Simulation summary

Formula; Space group; Case; experimental value; Method; Result
RbLiTeO₄; I4̄; -; -; r2SCAN; theoretical minimum vertical band gap 3.723 eV
CdSiN₂; I4̄2d; at 15 GPa; -; HISS+SOC; theoretical minimum vertical band gap 4.820 eV
zinc blende BAs; -; +2% biaxial strain in the (110) plane; unstrained BAs (F-43m): smallest direct gap 4.12 eV (298 K, ellipsometry); WC; theoretical minimum vertical band gap 2.871 eV
CaCd₂Al₂Se₆; P1; on the lattice of CaMg2Al2Se6; -; HSE06; theoretical minimum vertical band gap 2.713 eV
Sc₂WN₄; Fddd; -; -; TASK; theoretical minimum vertical band gap 1.541 eV
Al₄BAs₃Sb₂; R3m; at 1 GPa; -; PBE0; theoretical minimum vertical band gap 0.511 eV
RbLiCdO₂; C2/m; +3% biaxial strain in the (001) plane; -; r2SCAN; theoretical minimum vertical band gap 1.685 eV
Zr4S5Se3; Cm; -; -; HSE06+D3(BJ); theoretical minimum vertical band gap 1.067 eV
CsLiPdO₂; C2/m; -; -; HISS; "theoretical minimum vertical band gap 3.052 eV; hole eff. mass (directional harmonic avg.) 2.321 m_0"
LaAlO₃; Imma; on the lattice of YAlO3; unstrained LaAlO3 (perovskite, R-3c): band gap 5.6 eV; rev-vdW-DF2; theoretical minimum vertical band gap 3.586 eV
InGa₃P₄; P3m1; -3.6% biaxial strain in the (10-10) plane, other dimensions held; -; HSE06; "theoretical minimum vertical band gap 1.501 eV; energy relative to the unstrained structure 38.52 meV per atom; mean in-plane normal stress in the tension-positive convention -8.523 GPa"
CsRbSn₂O₃; R3̄m; -1.6% biaxial strain in the (10-10) plane; -; HSE06; "theoretical minimum vertical band gap 1.751 eV; energy relative to the unstrained structure 2.224 meV per atom; mean in-plane normal stress in the tension-positive convention -0.898 GPa"
Pb₃Hf₂O₇; I4/mmm; on the lattice of Ba3Hf2O7; -; HSE06; theoretical minimum vertical band gap 3.007 eV
Y2Se3; P-3m1; -; -; evGW@r2SCAN; theoretical minimum vertical band gap 2.818 eV
Cs₂ZrSe₃; Cmcm; -; -; HSE06; theoretical minimum vertical band gap 2.228 eV
Hg2Cd2SeTe3; Fmm2; -; -; HISS; theoretical minimum vertical band gap 0.908 eV
LiHg₂AlSe₄; I4̄; -; -; LC-ωPBE+SOC; theoretical minimum vertical band gap 6.143 eV
Bi₂WO₆; Aea2; -; -; DD-PBE0+SOC; theoretical minimum vertical band gap 3.478 eV
NaTlO2; R3m; -; -; r2SCAN+rVV10; theoretical minimum vertical band gap 0.934 eV
InGaAl3P5; Imm2; +1% biaxial strain in the (001) plane; -; HISS; theoretical minimum vertical band gap 2.583 eV
Hf₂GeS₄Se₂; Cm; on the lattice of Hf2ZrS4Se2; -; N12; theoretical minimum vertical band gap 0.592 eV
K₄CdN₂; R3̄m; -; -; HSE06; theoretical minimum vertical band gap 1.283 eV
half-Heusler ScAuSn; -; -3% uniaxial strain along [001], other dimensions held; -; HSE06; theoretical minimum vertical band gap 1.713 eV
GaSb; -; +0.75% shear strain between [110] and [001]; unstrained GaSb (zincblende, F-43m): band gap 0.75 eV (300 K); PBE0; theoretical minimum vertical band gap 1.336 eV
KTaN₂; I4̄2d; -; KTaN2 (Pbca): band gap 2.5 eV (powder, diffuse reflectance); LAK; theoretical minimum vertical band gap 3.170 eV
Mg₂ZrO₄; Pbam; -; -; SCAN0; theoretical minimum vertical band gap 6.676 eV
BeZnSe₂; P4̄m2; -1% uniaxial strain along [001]; -; mBJ; theoretical minimum vertical band gap 3.637 eV
AgIO₃; R3m; -; AgIO3 (Pca21): band gap 3.4 eV (approximate value); evGW0@r2SCAN; theoretical minimum vertical band gap 4.037 eV
Pb3Sn2S2Se3; R3m; -0.5% biaxial strain in the (11-20) plane; -; HSE06; "theoretical minimum vertical band gap 0.330 eV; energy relative to the unstrained structure 0.274 meV per atom; mean in-plane normal stress in the tension-positive convention -0.193 GPa"
NaScO₂; P6₃/mmc; -; -; HSE06; theoretical minimum vertical band gap 6.186 eV
CaAgP; P6₃/mmc; -; -; PBE0; theoretical minimum vertical band gap 1.493 eV
Ga₃Al₂AsSb₄; Imm2; +1.5% uniaxial strain along [010], other dimensions held; -; GW (G0W0 from HSE06); theoretical minimum vertical band gap 1.117 eV